Computed values

| compound | symmetry | functional | estimated Stokes shift of the Ce³⁺ emission [eV] | estimated bandwidth of each component of the Ce³⁺ emission doublet at 300 K [meV] |
|---|---|---|---|---|
| CaMgW₂O₈ | P2₁/c | an estimate of Ce³⁺'s light (r2SCAN+U ΔSCF and a learned potential's force constants) | 0.53 | 297 |
| CaLuAlO₄ | Pnma | an estimate of Ce³⁺'s light (r2SCAN+U ΔSCF and a learned potential's force constants) | 0.41 | 268 |
| Gd₃YO₆ | R3̄ | an estimate of Ce³⁺'s light (r2SCAN+U ΔSCF and a learned potential's force constants) | 0.30 | 238 |
| Sr9Lu3ScGa2O18 | P-3 | an estimate of Ce³⁺'s light (PBEsol ΔSCF and a learned potential's force constants) | 0.22 | 208 |